Simulation summary

Calculations on BaAsTe₂F (space group C2/m) (at the lattice parameters of BaSbTe₂F) with r2SCAN+D3(BJ) yield a mean nearest-neighbor separation of 2.626 Å and an average distance from the As site to its 4 nearest neighbors of 2.902 Å.
With r2SCAN, we obtain for platinum (space group R3̄m) a theoretical bandgap energy of 0.00 eV. In experiments on Pt (Fm-3m), the band gap is 0 eV (a metal, no gap).
Calculations on Cu₂GaAlO₄ (space group P3̄m1) with revTPSS yield an electron effective mass of 0.52 m_e.
With DD-r2SCANH, we obtain for ZnPtF₆ (space group P3̄1c) a theoretical smallest valence-to-conduction band gap at the same k-point of 6.457 eV.
Calculations on C6H16O14 (space group P-1) (-0.5% biaxial strain in the (001) plane) with r2SCAN+D3(BJ) yield a hole effective mass mh* harmonically averaged over directions of 1.761 m_e and a mean biaxial stress (tension positive) of -0.366 GPa.
With BLYP, we obtain for Ca₆SbP₅ (space group P31m) a formation energy per atom of -1.18 eV atom⁻¹.
Calculations on barium orthovanadate (space group R3̄m) (biaxially strained by +1% in the (0001) plane) with PBEsol yield a mean atomic volume of 15.7 Å³/atom. When unstrained Ba3V2O8 (R-3m) is measured, the volume is 15.79 Å³/atom (diffraction).
Calculations on Pt5Ni4Co (space group P4/mmm) with PBEsol yield a density of states within about 0.2 eV of the Fermi energy of 1.433 states/eV per atom, a spin polarisation near the Fermi level of -42.51 % and a max. atomic spin moment ms of 1.867 μB.
Calculations on Pd3InSn2 (space group P6/mmm) (on the lattice of Ni3InSn2) with LDA yield a theoretical bandgap energy of 0.00 eV.
Calculations on CrB-type scandium monosilicide (space group Cmcm) (under 2 GPa) with LDA yield a density of states within about 0.2 eV of the Fermi energy of 0.542 states/eV per atom and a mean carrier speed at the Fermi energy of 4.121 10⁵ m/s.
Calculations on W2MoSe3STe2 (space group P1) (Cm order with 17% unlike pairs) with LDA (remark: doubtful: it includes the strain energy of another functional's geometry) yield a total energy with respect to the Cm configuration with 42% unlike-atom pairs of -9.371 meV atom⁻¹.
With PBEsol, we obtain for Zr₃Co₃Zn₂Hg (space group Amm2) (biaxially strained by -1.5% in the (001) plane) a theoretical bandgap energy of 0.00 eV.
Calculations on Mg₂Pt₉Ir (space group P4/mmm) with TM (remark: doubtful) yield a formation energy per atom of -0.32 eV atom⁻¹.
With PET-MAD-S 1.6 (machine-learned potential), we obtain for TiGa₂F₈ (space group C2/m) a formation energy per atom of -3.04 eV atom⁻¹.
Calculations on Ti₅Pb (space group Cmmm) (biaxially strained by +1% in the (001) plane) with r2SCAN yield an a of 4.140 Å, a cell length b of 13.36 Å, a c lattice constant of 3.982 Å, a volumetric mass density of 6.731 g/cm^3, a mean nearest-neighbor separation of 2.849 Å and a d_min(Ti–first shell) of 2.838 Å.
With optB86b-vdW, we obtain for LiZrCoSi (space group P4̄3m) a magnetic moment per atom of 0.09 μB/atom.